DFT results

Rb2KOCl (Cmcm, orthorhombic) was studied in DFT (r2SCAN), where its cell volume per atom equals 29.0 Å^3/atom.

Within DFT (r2SCAN), SrRhNiGa2 (I-4m2) is found to have a cell volume per atom of 18.6 Å^3/atom.

ordered In0.5Ga0.5Te (P3m1, trigonal) was studied in r2SCAN+D3(BJ), where its cell volume per atom equals 33.1 Å^3/atom.

Within DFT (PBEsol), Hg3STe2 (Cmc2_1, orthorhombic) is found to have a cell volume per atom of 31.1 Å^3/atom.

Within PET-OMAD-S (machine-learned potential), Y3Ag2In (P4/mmm, tetragonal) is found to have a cell volume per atom of 23.8 Å^3/atom.

Within DFT (PBEsol), Y3RhGa3Sn2 (P-62m, hexagonal) is found to have a cell volume per atom of 21.1 Å^3/atom.

wurtzite-stannite Cu2HgGeS4 was studied in DFT (PBEsol), where its cell volume per atom equals 19.4 Å^3/atom. Experimentally, Cu2HgGeS4 (I-42m) has a volume of 19.84 Å³/atom (diffraction).

Within DFT (PBEsol), La3Rh2Ga3 (P-62m) is found to have a cell volume per atom of 22.4 Å^3/atom.

double perovskite dicesium sodium yttrium hexachloride was studied in DFT (PBEsol), where its cell volume per atom equals 30.2 Å^3/atom. Experiment gives Cs2NaYCl6 (Fm-3m) a volume of 30.97 Å³/atom (diffraction).

Within DFT (PBEsol), Pt2Cu (Pnma) is found to have a cell volume per atom of 14.0 Å^3/atom.

Within hybrid DFT (HSE06), K2LiInAs2 (Cmce) is found to have a cell volume per atom of 26.9 Å^3/atom. As measured, K2LiInAs2 (Cmce) has a volume of 26.55 Å³/atom (diffraction).

SnSi3CGe3 (R3m, rhombohedral) was studied in DFT (LDA), where its cell volume per atom equals 19.2 Å^3/atom.

ordered Ta1.5Nb0.5MnIn (I4/mmm, tetragonal) was studied in MACE-MPA-0 (machine-learned potential), where its cell volume per atom equals 17.0 Å^3/atom.

RhSn (P6_3/mmc, hexagonal) was studied in DFT (PBEsol), where its cell volume per atom equals 18.8 Å^3/atom. Measurements on RhSn (P213) find a volume of 16.90 Å³/atom (diffraction).

Within SevenNet-0 (machine-learned potential), TiNb2WCo2 (I4mm) is found to have a cell volume per atom of 15.1 Å^3/atom.

ordered In0.2Ga0.8As0.6Sb0.4 (R3m, rhombohedral) was studied in DFT (PBEsol), where its cell volume per atom equals 26.1 Å^3/atom.

Within DFT (r2SCAN), VWCr2 (Fm-3m, cubic) is found to have a cell volume per atom of 12.9 Å^3/atom.

Cd2ZnS3 (Cm, monoclinic) was studied in DFT (LDA), where its cell volume per atom equals 21.8 Å^3/atom.

Within DFT (PBEsol), La3Sb (Pm-3m, cubic) is found to have a cell volume per atom of 29.5 Å^3/atom.

TbCuSb2 (P4/nmm) was studied in DFT (PBEsol), where its cell volume per atom equals 21.8 Å^3/atom. In the lab, it shows a volume of 22.33 Å³/atom (diffraction).

Zr4Rh4Sb3As (P-43m) was studied in GAM, where its cell volume per atom equals 20.6 Å^3/atom.

Within r2SCAN+D3(BJ)-ATM, La3Pd2Ag (R-3c, rhombohedral) is found to have a cell volume per atom of 28.2 Å^3/atom.

Within rev-vdW-DF2, SbSe2 (C2/m, monoclinic) is found to have a cell volume per atom of 28.1 Å^3/atom.

Within r2SCAN+D3(BJ)-ATM, ordered ZrTa0.5Nb1.5N (Imma, orthorhombic) is found to have a cell volume per atom of 15.3 Å^3/atom.